First-principles data

cubic dimagnesium silicide (No. 225), uniaxially strained by +1% along [111] | HSE | volume: 21.3 Å³ per atom; vs lab value: unstrained Mg2Si (Fm-3m): volume 21.22 Å³/atom (diffraction)
orthorhombic scandium monogermanide (No. 63), +3% shear deformation between [001] and [100] | PET-OMAD-S (machine-learned potential) | energy relative to the unstrained cell: 5.284 meV/atom | shear stress: 3.059 GPa
orthorhombic Zn2SrBaO4 (No. 31) | r²SCAN | density: 5.947 g/cm³ | mean distance to the nearest neighbour: 2.141 Å | lattice constant a: 3.412 Å | lattice constant b: 5.882 Å | lattice constant c: 11.68 Å | mean distance from Sr to its 7 nearest neighbours: 2.661 Å
Pt5InP (P4/mmm) | DFT-LDA | density of states within about 0.2 eV of the Fermi level: 0.191 states/eV per atom
tetragonal Au2LiSbS4 (No. 82), lattice parameters set to LiAg2SbS4 values | HSE12s | computed smallest direct gap: 1.023 eV
Sr2Li2CoO2S2 (I4/mmm) | DFT-LDA | density of states within about 0.2 eV of the Fermi level: 0.376 states/eV per atom | spin polarisation near the Fermi level: -70.40 % | largest spin moment on one atom: 1.584 μB
trigonal Al3P2As (No. 156), +1.5% (0001) biaxial strain | HSE | computed smallest direct gap: 3.080 eV
CoPt8 (I4/mmm), +1.5% biaxial strain in the (001) plane | r²SCAN | strain normal to the (001) plane: -1.956 %
tetragonal InZn2Zr3 (No. 123) | HSE | elastic constant C33: 138.6 GPa | elastic constant C44: 74.50 GPa | Poisson's ratio (Hill average): 0.318 | longitudinal speed of sound in a polycrystal: 4.655 km/s | transverse speed of sound in a polycrystal: 2.407 km/s | elastic Debye temperature: 297.5 K
orthorhombic PtNiPd8 (No. 65) | PET-OMat-S (machine-learned potential) | transverse speed of sound in a polycrystal: 1.940 km/s | elastic Debye temperature: 264.6 K
trigonal Nb2Ta3TiC6 (No. 156) | r²SCAN | volume: 11.0 Å³ per atom
monoclinic Y2GaBP4 (No. 6), lattice parameters set to GaIn2BP4 values | GGA-PBEsol (remark: doubtful: this method may have relaxed the cell to another structure than the given one) | lowest optical phonon at the zone centre (negative if imaginary): 43.53 cm⁻¹
hexagonal Cu2Sc3Mg3 (No. 189) | GGA-PBEsol | lowest optical phonon at the zone centre (negative if imaginary): 70.51 cm⁻¹
tetragonal Ir2Hf2Ca (No. 139), lattice parameters set to CaNb2Ir2 values | GGA-PBEsol | resistivity times mean free path, ρλ (along c): 11.20 10⁻¹⁶ Ω m²
tetragonal CuGeAs2 (No. 122) | PET-OMAD-S (machine-learned potential) | lowest optical phonon at the zone centre (negative if imaginary): 61.83 cm⁻¹
NaLi2Lu3S6 (C2/m) | GGA-PBEsol | hole mass (harmonic mean over directions): 0.584 m_e | shear modulus (Hill average): 35.12 GPa | Young's modulus (Hill average): 86.24 GPa | highest zone-centre vibration of the computed cell: 291.4 cm⁻¹ | energy of mixing from LiLuS2 and NaLuS2 in the R-3m structure: 11.06 meV/atom | Poisson's ratio (Hill average): 0.228
orthorhombic AgNa2RbO2 (No. 58) | GGA-PBEsol | electron effective mass: 0.81 electron masses
KLiO (F-43m), on the lattice of LiAgO | SOGGA (remark: without LO-TO splitting) | highest zone-center phonon: 455 cm⁻¹
AgPb2Br5 (C2/c) | r²SCAN (remark: without LO-TO splitting) | highest zone-center phonon: 135 cm⁻¹
tetragonal Mo3TiTa2 (No. 123) | PET-OMat-S (machine-learned potential) | elastic constant C44: 12.29 GPa | Poisson's ratio (Hill average): 0.430 | longitudinal speed of sound in a polycrystal: 4.501 km/s | transverse speed of sound in a polycrystal: 1.579 km/s | elastic Debye temperature: 209.8 K
tetragonal SnMn2 (No. 139) | r²SCAN (remark: doubtful) | formation energy: 0.01 eV per atom
ZnGeAs2 (R3m), on the lattice of ZnSnAs2 | MS-PBEl | density of states within about 0.2 eV of the Fermi level: 0.175 states/eV per atom | mean Fermi velocity: 3.891 10⁵ m/s
rhombohedral LaNa2CsCl6 (No. 146) | GGA-PBEsol (remark: without LO-TO splitting) | highest zone-center phonon: 246 cm⁻¹
HfTaV2C4 (Cmmm) | SevenNet-l3i5 (machine-learned potential) | volume: 10.7 Å³ per atom
cubic PdRuHf2 (No. 225) | PET-OMAD-S (machine-learned potential) | longitudinal speed of sound in a polycrystal: 4.038 km/s | transverse speed of sound in a polycrystal: 1.647 km/s | elastic Debye temperature: 215.3 K
monoclinic ZnAg2SiS2Te2 (No. 5) | PET-OMat-S (machine-learned potential) | bulk modulus: 44 GPa
rhombohedral ZrAg2TeO6 (No. 146) | r2SCAN+D3(BJ)-ATM | formation energy: -1.57 eV per atom
tetragonal AlInCdSe4 (No. 82) | GGA-PBEsol (remark: without LO-TO splitting) | highest zone-center phonon: 361 cm⁻¹
PbSe2 (Pnnm) | GGA-PBEsol | volume: 30.9 Å³ per atom
tetragonal Ni4Ca2SrBaSi4 (No. 107) | r²SCAN | volume: 22.4 Å³ per atom
rhombohedral TaNa3SSe3 (No. 160) | r²SCAN | density: 2.445 g/cm³ | mean distance to the nearest neighbour: 2.527 Å | lattice constant a: 9.859 Å | lattice constant c: 12.56 Å | mean distance from the Na site to its 4 nearest neighbours: 2.906 Å
rhombohedral GaVF6 (No. 148) | CHGNet 0.3.0 (machine-learned potential) (remark: without LO-TO splitting) | highest zone-center phonon: 545 cm⁻¹